First-principles data

With r²SCAN with the gap of HSE06, with independent particles, we obtain for Fe5RhO9 (P3c1) an extinction coefficient κ of the film at a wavelength of 193 nm of 1.37 and a film n at 193 nm of 1.93. In experiments on (SF3)(BF4) (Pnma), the volume is 13.77 Å³/atom (diffraction). With HSE06+D3, we obtain for (SF3)(BF4) (Pnma) a cell volume per atom of 14 A^3/atom.